* ordered Sc0.5In0.5N [P3m1], (3,3) superlattice: DFT-PBEsol calculated energy gap 0.8 eV
* Mo1 Se1 Te1, 2D form: DFT-HSE06 calculated energy gap 1.9 eV
* BiSbSe2Te, sheet, two layers, parallel, Se over Se: HSEsol calculated energy gap 1.1 eV
* Al1 B1 N2 [P3m1]: DFT-HSE06 calculated energy gap 5.5 eV
* ordered AlSe0.5S0.5, 2D form: HSEsol calculated energy gap 2.8 eV
* Al1 Ga1 In1 O6 Sc1 [R3], (2,2) superlattice: DFT-r2SCAN calculated energy gap 3.6 eV
* Cl6 K1 Te1 Tl1 [F-43m], (1,1) superlattice: DFT-PBEsol calculated energy gap 2.2 eV
* Mg3 S4 Se2 Zn3 [R3], (1,1) superlattice: PBE0@PBE calculated energy gap 4.0 eV
* Ba2 Br1 Cu1 O2 [R-3m]: B3LYP calculated energy gap 4.2 eV
* B1 lithium chloride: HSEsol calculated energy gap 7.5 eV [lab value: band gap = 9.3 eV (NaCl structure)]
* Ni1 Pd1 Pt1 Si4 Ti1 [Pm], (1,1) superlattice: WC calculated energy gap 0.0 eV
* WMoSeSTe2 [P3m1], 2 + 2 superlattice: rev-vdW-DF2 calculated energy gap 0.3 eV
* S1 Se3 Sn1 Zr1 [P3m1], (2,2) superlattice: PBE+D3(BJ) calculated energy gap 0.2 eV
* GeC [P-6m2]: DFT-HSE06 calculated energy gap 2.2 eV
* hexagonal diamond silicon: revPBE calculated energy gap 0.5 eV [lab value: band gap = 1.2 eV (4-layer polytype, optical transmission)]
* Nb1 S1 Se1, 2D form, parallel-stacked bilayer, Se on top of S: DFT-r2SCAN calculated energy gap 0.0 eV